formula, symmetry, case, functional, remark, result, lab value
rhombohedral YSc5AlN7, R3m, -3% [1-100] uniaxial strain, BEEF-vdW, doubtful: the gap is so narrow that the bands may be crossed or inverted, calculated band gap 0.1 eV, -
tetragonal TaSn, I4/mmm, -, rev-vdW-DF2, -, DOS within ~0.2 eV of E_F 0.741 states/eV per atom; mean Fermi velocity ⟨v_F⟩ 4.243 10⁵ m/s, -
tetragonal Pd2AgZn, P4/mmm, -, hybrid DFT (HSE06), -, minimum optical phonon frequency ω_min at the Γ point (imaginary modes negative) 109.0 cm^-1, -
monoclinic ordered Ba2PI0.5Br0.5, P2/m, -, DFT (PBEsol), doubtful, conduction-band effective mass 0.45 m_0, -
SiO2, P6322, -, SCAN+rVV10, -, calculated E_g^dir 6.086 eV, "SiO2 (P42/mnm): optical gap = 8.75 eV (single crystal, 290 K, optical absorption threshold)"
tetragonal ordered Cd0.5Zn0.5GeAs2, I-4, -, optPBE-vdW, -, formation energy -0.1 eV/atom, -
CoIn, Pm-3m, on the lattice of RhIn, r2SCAN+rVV10, -, DOS within ~0.2 eV of E_F 0.844 states/eV per atom; mean Fermi velocity ⟨v_F⟩ 4.209 10⁵ m/s; spin polarization near the Fermi level -57.27 %; max. atomic spin moment m_s 1.193 μ_B, -
Ba2ZrTiO6, Fm-3m, -, hybrid DFT (HSE06), -, calculated E_g^dir 3.873 eV, -
BaSrBi2S5, Cm, -, WC, doubtful: it includes the strain energy of another functional's geometry, "energy of mixing ΔE_mix (reference states: Ba2Bi2S5 and Sr2Bi2S5, both in space group C2/m) 3.442 meV atom⁻¹", -
tetragonal CrRh4, I4/m, -, DFT (PBEsol), without LO-TO splitting, maximum zone-center phonon frequency (no LO-TO splitting) 234 cm^-1, -
In2B3As4Sb, Cm, -, DFT (r2SCAN), -, theoretical density 5.782 g/cm3; mean nearest-neighbour distance 2.210 Å; a-axis length 12.29 Å; b 3.762 Å; c 9.494 Å; conventional-cell β 116.6 degrees, -
tetragonal WPd3, I4/mmm, -, rev-vdW-DF2, without LO-TO splitting, maximum zone-center phonon frequency (no LO-TO splitting) 227 cm^-1, -